DFT results

DD-RSH-CAM predicts that Ag substituting for Ge in Ge2N2O (Cm) (1 in 12) (remark: doubtful) has a computed widest gap near the Fermi level of 2.761 eV.
hybrid DFT (HSE06) gives neutral O in an interstitial position in SnGe4SiN8 (No. 216) (periodic cell with 28 atoms) a computed widest gap near the Fermi level of 2.543 eV and a computed gap between filled and empty levels of 2.543 eV.
hybrid DFT (HSE06) predicts that ZnTiSiO5 (No. 9) has a computed widest gap near the Fermi level of 4.896 eV and a computed gap between filled and empty levels of 4.896 eV.
r2SCAN+D3(BJ)-ATM gives a Sc-on-Zr substitution in ZrSiO4 (No. 141) (12.5% Sc-doped) a computed widest gap near the Fermi level of 5.244 eV and a computed gap between filled and empty levels of 0.000 eV. As measured, undoped ZrSiO4 (I41/amd) has a band gap of 7.1 eV (estimate from synchrotron-excited luminescence spectra).